Q: What does r²SCAN+rVV10 give for a La₅CuBi₃(112̄0) slab (space group P6₃/mcm, hexagonal)?
A: The specific surface energy is 0.9 J/m².

Task: estimate the r²SCAN result for a 1:2 ordered perovskite barium magnesium tantalate(011̄2) slab.
Answer: adsorption energy E_ads of H₂O on a surface metal or metalloid cation -0.99 eV, adsorption energy E_ads of CO on a surface metal or metalloid cation -0.33 eV and cation-site adsorption energy of CO relative to that of H₂O 0.65 eV

Task: estimate the r²SCAN result for the Vac_N× defect in Mg₂NbN₃ (space group P2₁/c, monoclinic) (N-rich).
Answer: defect formation energy 3.3 eV

Q: What does r²SCAN+rVV10 give for a LaScCu₄(101̄2) slab (space group P6/mmm, hexagonal)?
A: The work function φ is 3.5 eV.

Task: estimate the r²SCAN+U+rVV10 result for a TiSnO₄(1 0 0) slab (space group I4₁md, tetragonal).
Answer: ionisation energy 7.9 eV

Task: estimate the r²SCAN result for the (010) surface of Y3Cu2 (space group Cmmm).
Answer: H₂O adsorption energy using the regularized-restored SCAN (r²SCAN) functional -0.91 eV, NH₃ adsorption energy using the regularized-restored SCAN (r²SCAN) functional -0.93 eV and E_ads(H₂O) − E_ads(NH₃) (r2SCAN) 0.021 eV

Task: estimate the r²SCAN+rVV10 result for a Sr₄SiAs₄(2 1 1) slab (space group P4̄3n, cubic) (remark: may be polar).
Answer: specific surface energy 1.1 J/m²

Q: What does r²SCAN+rVV10 give for a SrLa₂O₄(1 0 0) slab (space group Fd3̄m, cubic)?
A: The depth of the conduction band minimum below the vacuum level in semilocal DFT is 0.50 eV and the ionisation potential from a semi-local functional is 4.69 eV.

Q: What does r²SCAN+rVV10 give for a Li₂TaO₃(1 0 3) slab (space group Immm, orthorhombic)?
A: The work function φ is 2.4 eV.

Q: What does r²SCAN give for NaMgAu₅ (space group I4̄m2, tetragonal)?
A: The compression modulus is 96 GPa.

Task: estimate the B3LYP result for ordered Ba₀.₈₇₅Sr₀.₁₂₅WO₄ (space group I4̄, tetragonal).
Answer: cell volume per atom 17 Å3/atom

Task: estimate the r²SCAN+rVV10 result for a tungsten hexaazide(101̄0) slab (space group P3̄, trigonal).
Answer: specific surface energy 0.1 J/m²

In experiments on YRh3B (Pm-3m), the volume is 14.44 Å³/atom (diffraction).
Q: What does LDA give for cubic perovskite YRh₃B (compare: elements)?
A: The volume in the local-density approximation is 13.96 Å3/atom, the formation energy in the local density approximation is -0.787 eV atom⁻¹ and the largest magnetic moment on any atom from DFT-LDA is 0.00 μB.

Task: estimate the r²SCANh result for Ag₈MnAs₇Se₁₆ (space group P1̄, triclinic).
Answer: maximum local magnetic moment 4.44 μB and saturation magnetization 0.08 T

Task: estimate the r²SCAN result for CaPb₁₆Zn₃Ti₄Nb₈O₄₈ (space group Cm, monoclinic).
Answer: cell volume per atom 14 Å3/atom

Q: What does r²SCAN give for La₂GeS₅ (space group P2₁/c, monoclinic)?
A: The formation energy is -1.8 eV atom⁻¹.

Q: What does r²SCAN+rVV10, against HSE06's band edges give for the B_C defect in Ac(CN₂)Cl (space group P2₁/m, monoclinic)?
A: The deepest defect level measured from the nearest band edge is 1.17 eV, the depth of the donor charge transition level from the CBM is 4.27 eV and the dopant acceptor level above the VBM is 1.17 eV.

Q: What does r²SCAN+U give for SrCo7B16O32 (space group C2)?
A: The maximum local magnetic moment is 2.66 μB, the saturation magnetization is 0.08 T and the energy of the lowest non-ferromagnetic order relative to the ferromagnetic state is -3.4 meV per magnetic atom.

Task: estimate the r²SCAN result for ZnGaAsS (space group R3m, rhombohedral).
Answer: compression modulus 72 GPa

Q: What does r²SCAN give for Co₂₅Ni₄ (space group I4̄3m, cubic)?
A: The compression modulus is 213 GPa.

In the lab, ZrO2 (P21/c) shows a volume of 11.74 Å³/atom (diffraction).
Task: estimate the r²SCAN+U+rVV10 result for zirconium oxide (space group P3̄1m, trigonal) (no spin).
Answer: cell volume per atom 13 Å3/atom

Q: What does r²SCAN give for Sc₃Ge₇ (space group Cmmm, orthorhombic)?
A: The mass density is 5.89 g/cc, the ΔE vs. competing phases is 83 meV atom⁻¹, the E_coh is 4.38 eV atom⁻¹ and the total DOS at the Fermi energy is 0.32 per eV per atom.

Q: What does r²SCAN+rVV10 give for the Vac_Al× defect in Tm₂AlTe (space group Cmcm, orthorhombic) (Al-rich)?
A: The defect formation energy is 2.6 eV.

Task: estimate the r²SCAN result for Ni₂Rh (space group Immm, orthorhombic).
Answer: mass density 10.31 g/cc, ΔE vs. competing phases 6 meV atom⁻¹, E_coh 4.89 eV atom⁻¹ and total DOS at the Fermi energy 0.74 per eV per atom

Task: estimate the r²SCAN result for LiMn₂Ni₉ (space group P4/mmm, tetragonal).
Answer: theoretical electronic band gap 0.0 eV

Task: estimate the r²SCAN, for its lowest face result for Ga₂Hf₅N₃ (space group R3̄m, rhombohedral).
Answer: specific surface energy 1.69 J/m² and electron work function 3.43 eV

Task: estimate the r²SCAN+rVV10 result for Ga4SbAs3 (space group P-43m).
Answer: formation energy -0.3 eV atom⁻¹

Q: What does HSE06 give for BaGeTeO₆ (space group P312, trigonal)?
A: The theoretical smallest direct band-gap energy Eg,dir is 5.25 eV.

Task: estimate the r²SCAN result for orthorhombic BiSbSe₃ (space group Pnma, orthorhombic).
Answer: high-frequency dielectric constant ε∞ (r2SCAN) 15.14

Task: estimate the r²SCAN result for Y2TlPb3 (space group Cmmm).
Answer: shear modulus 22 GPa and tensile modulus 59 GPa

Task: estimate the r²SCAN result for Mn₂Pt₅Ga (space group Pbam, orthorhombic).
Answer: maximum local magnetic moment 4.09 μB, saturation magnetization 0.00 T, absolute spin polarisation at the Fermi level 0.00 % and energy of the lowest non-ferromagnetic order relative to the ferromagnetic state -5 meV per magnetic atom

Q: What does HSE06 give for ditungsten nitride (space group P6₃/mmc, hexagonal)?
A: The theoretical electronic band gap is 0.0 eV.